First-principles data

At the PET-OMAD-S (machine-learned potential) level, ordered In₀.₅Ga₀.₂₅Al₀.₂₅N (P4̄2m) shows a shear modulus (Hill average) of 75.69 GPa, a Young's modulus (Hill average) of 195.8 GPa, an elastic constant C11 of 215.4 GPa, an elastic constant C12 of 129.5 GPa, an elastic constant C13 of 126.0 GPa and an elastic constant C33 of 228.6 GPa.

According to PBEsol, zinc-blende BeSe (F-43m) has a shear modulus (Hill average) of 53.69 GPa, a Young's modulus (Hill average) of 131.5 GPa, an elastic constant C11 of 131.2 GPa, an elastic constant C12 of 53.92 GPa, an elastic constant C44 of 66.93 GPa and a highest zone-centre vibration of the computed cell of 610.9 cm⁻¹.

At the PET-OMAD-S (machine-learned potential) level, B11 TiAu (P4/nmm) shows a shear modulus (Hill average) of 68.87 GPa, a Young's modulus (Hill average) of 179.1 GPa, an elastic constant C11 of 195.7 GPa, an elastic constant C12 of 140.4 GPa, an elastic constant C13 of 113.5 GPa and an elastic constant C33 of 219.9 GPa.

According to PBEsol, AlB₂N₂P (P3m1) ((0001) biaxial strain, ε = -2%) has a shear modulus (Hill average) of 100.5 GPa, a Young's modulus (Hill average) of 261.9 GPa, an elastic constant C11 of 372.4 GPa, an elastic constant C12 of 126.8 GPa, an elastic constant C13 of 119.0 GPa and an elastic constant C33 of 547.0 GPa.

At the PET-OMAD-S (machine-learned potential) level, Al₄PN₃ (P4̄3m) shows a shear modulus (Hill average) of 72.81 GPa, a Young's modulus (Hill average) of 189.3 GPa, a highest zone-centre vibration of the computed cell of 567.0 cm⁻¹, an energy of mixing from AlP and AlN in the F-43m structure of 262.8 meV/atom, a Poisson's ratio (Hill average) of 0.300 and a Vickers hardness (empirical estimate) of 10.99 GPa.

At the PBEsol level, wurtzite indium nitride ((0001) biaxial strain, ε = +3.6%) shows a shear modulus (Hill average) of 53.47 GPa, a Young's modulus (Hill average) of 137.8 GPa, an elastic constant C11 of 187.9 GPa, an elastic constant C12 of 75.69 GPa, an elastic constant C13 of 73.29 GPa and an elastic constant C33 of 160.1 GPa. As measured, InN (P63mc) has a C11 of 225 GPa (film, grazing-incidence inelastic x-ray scattering), a C13 of 108 GPa (film, grazing-incidence inelastic x-ray scattering) and a C33 of 265 GPa (film, grazing-incidence inelastic x-ray scattering). As measured, unstrained InN (P63mc) has a C12 of 104 GPa (298 K).

At the MACE-MPA-0 (machine-learned potential) level, Ta₂WN₃ (P6̄2m) shows a shear modulus (Hill average) of 76.40 GPa, a Young's modulus (Hill average) of 213.7 GPa, an elastic constant C11 of 463.2 GPa, an elastic constant C12 of 365.7 GPa, an elastic constant C13 of 255.3 GPa and an elastic constant C33 of 498.3 GPa.

At the PBEsol level, ordered Rb₀.₅K₀.₅F (P4/mmm) shows a shear modulus (Hill average) of 16.03 GPa, a Young's modulus (Hill average) of 41.06 GPa, a highest zone-centre vibration of the computed cell of 206.4 cm⁻¹, an energy of mixing from KF and RbF in the Fm-3m structure of 12.36 meV/atom, a Poisson's ratio (Hill average) of 0.281 and a longitudinal speed of sound in a polycrystal of 3.988 km/s.

According to MACE-MPA-0 (machine-learned potential), CuAl₅ (P2/m) has a shear modulus (Hill average) of 22.77 GPa, a Young's modulus (Hill average) of 62.72 GPa, a Poisson's ratio (Hill average) of 0.377, a longitudinal speed of sound in a polycrystal of 5.720 km/s, a transverse speed of sound in a polycrystal of 2.538 km/s and an elastic Debye temperature of 341.7 K.

At the PBEsol level, InBNP (P3m1) shows a shear modulus (Hill average) of 76.49 GPa, a Young's modulus (Hill average) of 193.3 GPa, an elastic constant C11 of 250.5 GPa, an elastic constant C12 of 71.46 GPa, an elastic constant C13 of 55.71 GPa and an elastic constant C33 of 371.0 GPa.

At the PET-OMat-S (machine-learned potential) level, Ti2RuAl (Fm-3m) shows a shear modulus (Hill average) of 29.61 GPa, a Young's modulus (Hill average) of 83.18 GPa, an elastic constant C11 of 205.9 GPa, an elastic constant C12 of 90.06 GPa, an elastic constant C13 of 138.3 GPa and an elastic constant C33 of 158.7 GPa.

According to RPBE, AlGa₂ (Fm3̄m) has a shear modulus (Hill average) of 2.01 GPa, a Young's modulus (Hill average) of 5.96 GPa, an elastic constant C11 of 52.57 GPa, an elastic constant C12 of 43.78 GPa, an elastic constant C44 of 1.12 GPa and a Poisson's ratio (Hill average) of 0.479.

At the PBEsol level, rock-salt rubidium hydride (Fm3̄m) shows a shear modulus (Hill average) of 9.11 GPa, a Young's modulus (Hill average) of 21.96 GPa, an elastic constant C11 of 28.12 GPa, an elastic constant C12 of 4.55 GPa and an elastic constant C44 of 7.67 GPa.

At the PET-OMAD-S (machine-learned potential) level, Ca₃TlCd₂ (P3̄m1) shows a shear modulus (Hill average) of 21.39 GPa, a Young's modulus (Hill average) of 53.35 GPa, a highest zone-centre vibration of the computed cell of 168.8 cm⁻¹, an energy of mixing from CaTl and CaCd in the Pm-3m structure of -5.732 meV/atom, a Poisson's ratio (Hill average) of 0.247 and a longitudinal speed of sound in a polycrystal of 3.370 km/s.

According to PBEsol, rock-salt RbCl (Fm-3m) (at 1 GPa) has a shear modulus (Hill average) of 9.08 GPa, a Young's modulus (Hill average) of 23.90 GPa, an elastic constant C11 of 51.56 GPa, an elastic constant C12 of 6.61 GPa and an elastic constant C44 of 4.43 GPa. In experiments on RbCl (Fm-3m) at ambient pressure, the Young's modulus is 19 GPa (polycrystal, 298 K), the C11 is 36.1 GPa (single crystal, 300 K) and the C44 is 4.68 GPa. In experiments on RbCl (cubic, Fm-3m) at ambient pressure, the C12 is 6.2 GPa (298 K). In experiments on RbCl (rock salt, Fm-3m) at ambient pressure, the shear modulus is 7.64 GPa (300 K, Hill average of single-crystal elastic constants, ultrasonic pulse).

At the PBEsol level, AlBP₂ (R3m) ((112̄0) biaxial strain, ε = -0.5%) shows a shear modulus (Hill average) of 72.50 GPa, a Young's modulus (Hill average) of 178.7 GPa, an energy relative to the unstrained cell of 0.753 meV/atom, a mean in-plane stress, positive in tension of -1.356 GPa and a Poisson's ratio (Hill average) of 0.233.